Computed values

Fe6ZnSi (space group #10) / LDA / density of states within about 0.2 eV of the Fermi level: 0.604 states/eV per atom / spin polarisation near the Fermi level: -3.24 % / largest spin moment on one atom: 2.482 μB
FeCoPtNi (space group Pmmm), -1.5% uniaxial strain along [010], other dimensions held / PBEsol / largest spin moment on one atom: 2.822 μB / uniaxial stress, positive in tension: -5.029 GPa
MnPdPtNi (space group #47) / PBE / mean Fermi velocity: 3.537 10⁵ m/s / largest spin moment on one atom: 3.636 μB
rhombohedral BaTiO3 (space group R3m) / PBE / computed smallest direct gap: 3.039 eV; vs experimental value: BaTiO3 (tetragonal, P4mm): smallest direct gap 3.05 eV (single crystal, 298 K, from k^2 extrapolation, optical absorption edge)
TaPt2Si3 (space group Pmc21) / PBEsol / density of states within about 0.4 eV of the Fermi level: 0.288 states/eV per atom
zinc-blende GaN (space group F-43m), +0.8% biaxial strain in the (001) plane / GFN1-xTB (tight binding) / volume: 13.0 Å³/atom; vs experimental value: unstrained GaN (P63mc): volume 11.52 Å³/atom (diffraction)
CoPd3 (space group #123), at 4 GPa / PBEsol / lattice constant a: 3.102 Å / lattice constant c: 5.641 Å / density: 11.57 g/cm³ / mean distance to the nearest neighbour: 2.584 Å / shortest distance from Pd to its first shell of neighbours: 2.558 Å / longest distance from Pd to its first shell of neighbours: 3.102 Å
Sc2NbVGa4Sb4 (space group C222) / PET-OMat-S (machine-learned potential) / energy of formation: -0.23 eV/atom
ZrMoN2 (space group C2/m), +0.8% biaxial strain in the (001) plane / PBEsol (remark: doubtful: the average over energy may be far from the value at the Fermi level itself, and can even change the other way) / density of states within about 0.4 eV of the Fermi level: 0.393 states/eV per atom
Sn2Ge2S4TeSe3, sheet, -0.8% biaxial strain in its plane / PBEsol (remark: doubtful) / work function: 5.51 eV
GaAlO3 (space group #148), biaxially strained by +1.6% in the (0001) plane, cell otherwise fixed / PET-MAD-S 1.6+D3(BJ) (machine-learned potential) (remark: without LO-TO splitting) / top optical phonon: 696 cm-1
AsCl3, 2D sheet / PBEsol / lowest optical phonon at the zone centre (negative if imaginary): -115.7 cm⁻¹
W2Mo5 (space group C2/m), at 7.5 GPa / r2SCAN / longest distance from W to its first shell of neighbours: 2.720 Å / change in volume: -2.470 %
TaMo (space group Cmmm), on the lattice of WMo / LDA / density of states within about 0.2 eV of the Fermi level: 0.622 states/eV per atom / mean Fermi velocity: 7.449 10⁵ m/s
ordered ScIn0.5Al0.5O3 (space group #146) / HSE06 / computed smallest direct gap: 5.481 eV
HfS2 (space group #164), lattice fixed to that of PtS2 / PBE+D3(BJ) / mean distance to the nearest neighbour: 2.461 Å / mean distance from the Hf site to its 6 nearest neighbours: 2.461 Å
NaBiS2 (space group #141) / r2SCAN / energy relative to the P4/mmm structure: -70.76 meV/atom
Zn3SeTe2 (space group #156) / Stillinger-Weber (force field) / shear modulus (Hill average): 28.28 GPa / Young's modulus (Hill average): 74.71 GPa / elastic constant C11: 114.6 GPa / elastic constant C12: 54.22 GPa / elastic constant C13: 45.33 GPa / elastic constant C33: 107.5 GPa
ordered Hg0.5Zn0.5Se (space group #160) / rev-vdW-DF2 / volume: 26.4 Å³/atom
Zr3Ti2Si3 (space group #193) / PET-OMAD-S (machine-learned potential) / volume: 17.1 Å³/atom
Ba4P2FCl (space group #12), biaxially strained by +1% in the (010) plane, cell otherwise fixed / HSE06@PBE / computed band gap: 1.81 eV
Ge2COS (space group #9), -1.5% isotropic strain within the (001) plane / MS2 / hole mass (harmonic mean over directions): 1.608 m_e
ordered Ga0.75Al0.25P (space group #38), biaxially strained by +1.5% in the (001) plane, cell otherwise fixed / PBEsol / static permittivity: 12.5
WS2, 2D sheet, isotropic in-plane strain of -1% / HSE06 / computed smallest direct gap: 2.419 eV